WFe3Ni4 (space group I4/mmm) was studied in r2SCAN, where its electronic DOS in a window of about ±0.2 eV centered on the Fermi energy equals 0.602 states/eV per atom, its degree of spin polarisation around EF equals -17.69 % and its maximum local spin moment equals 2.963 μ_B. Within r2SCAN, Sc4PdNi3 (space group R-3m) ((0001) plane strained biaxially by -1%) is found to have a lattice strain Δd/d0 of the (0001) planes of 0.963 %. NpP (space group P63/mmc) was studied in AM05, where its net magnetization equals 1.8 μB/atom. Within WC, Ca2NbO4 (space group I4/mmm) (remark: doubtful: it includes the strain energy of another functional's geometry) is found to have a ΔEf of -2.9 eV atom⁻¹. Within r2SCAN, ScIr2Cd (space group Fm-3m) is found to have a second-order elastic constant C44 of 104.3 GPa, a Poisson's ratio (Voigt–Reuss–Hill average) of 0.335, a polycrystalline longitudinal sound velocity of 4.483 km s⁻¹, a polycrystalline shear wave velocity of 2.232 km s⁻¹ and a θD from elastic constants of 292.1 K. Within HSEsol, Sc5Fe4Cu (space group P4/mmm) is found to have a net magnetization of 0.4 μB/atom. Within GLLB-SC, SnH3Br (space group Cmc21) is found to have a theoretical smallest valence-to-conduction band gap at the same k-point of 6.747 eV. Within HSE06+D3, Ga4Se3S (space group P63mc) (at 1.5 GPa) is found to have a theoretical smallest valence-to-conduction band gap at the same k-point of 1.997 eV. Within PBEsol, Rb2Zn2PAs (space group P3m1) is found to have a ρ_calc of 3.880 g/cm^3, a nearest-neighbor distance averaged over all atoms of 2.724 angstrom, a unit-cell edge length a of 4.148 angstrom, a cell parameter along the c axis of 11.71 angstrom and an average Zn-site bond length (3 nearest neighbors) of 2.401 angstrom. Ge2H12B2N2 (space group P21/c) was studied in BEEF-vdW, where its theoretical E_gap equals 4.3 eV. Within r2SCAN, Pb2MgZnSe4 (space group Pm) is found to have a V/N of 31 Å3/atom. Within PBEsol, Ag3AsS4 (space group Pmn21) (+6.75% shear strain between [100] and [010]) is found to have a theoretical smallest valence-to-conduction band gap at the same k-point of 0.295 eV. SrZn3Ga (space group I4mm) ((110) plane strained biaxially by +0.75%) was studied in v2-sregTM, where its electronic DOS in a window of about ±0.2 eV centered on the Fermi energy equals 0.451 states/eV per atom. Within PBEsol, WPt7 (space group Fm-3m) is found to have a ρ_calc of 21.37 g/cm^3, a nearest-neighbor distance averaged over all atoms of 2.771 angstrom, a unit-cell edge length a of 7.839 angstrom and an average Pt-site bond length (12 nearest neighbors) of 2.771 angstrom. Within HSE06, K2MoOCl5 (space group I4mm) is found to have a unit-cell edge length a of 7.104 angstrom, a cell parameter along the c axis of 9.594 angstrom, a ρ_calc of 2.520 g/cm^3 and a nearest-neighbor distance averaged over all atoms of 2.482 angstrom. Ce2O2Cl5 (space group Cmmm) ((010) plane strained biaxially by -0.75%) was studied in PBEsol, where its V/N equals 26 Å3/atom. Y7LuC3N (space group R3m) was studied in BEEF-vdW, where its V/N equals 22 Å3/atom. Within r2SCAN, Ti2W2C3 (space group R3m) (remark: doubtful: it includes the strain energy of another functional's geometry) is found to have a ΔEf of -0.5 eV atom⁻¹. VMnCoCu (space group Pmmm) was studied in LDA (remark: doubtful), where its magnetocrystalline anisotropy energy (positive for an easy axis) equals -0.018 meV atom⁻¹, its magnetocrystalline anisotropy constant K (K > 0 for an easy axis) equals -0.270 MJ/m³, its M_orb for the most magnetic atomic species equals 0.022 μ_B, its Poisson's ratio (Voigt–Reuss–Hill average) equals 0.295, its polycrystalline longitudinal sound velocity equals 6.650 km s⁻¹ and its polycrystalline shear wave velocity equals 3.585 km s⁻¹. Ca2MoO5 (space group C2) ((001) plane strained biaxially by -2.25%) was studied in PBEsol, where its strain energy Es equals 6.330 meV atom⁻¹ and its average in-plane normal stress (+ tensile, − compressive) equals -2.774 GPa. Within rev-vdW-DF2, Hf4SnSe6Te4 (space group P3m1) is found to have a V/N of 27 Å3/atom. Within PET-OMat-S (machine-learned potential), Rb2CaSe2O8 (space group R-3m) ((0001) plane strained biaxially by -1.5%) is found to have a strain energy Es of 1.884 meV atom⁻¹ and an average in-plane normal stress (+ tensile, − compressive) of -1.262 GPa. Within vdW-DF3-opt2, V3B2 (space group P4/mbm) is found to have a V/N of 10 Å3/atom. Measurements on V3B2 (P4/mbm) find a volume of 10.02 Å³/atom (diffraction). Within r2SCAN, Ca5Au2 (space group C2/c) (-3.6% [010] uniaxial strain) is found to have an electronic DOS in a window of about ±0.4 eV centered on the Fermi energy of 0.792 states/eV per atom, a strain energy Es of 3.851 meV atom⁻¹ and an axial stress under uniaxial loading (tensile positive) of -1.002 GPa.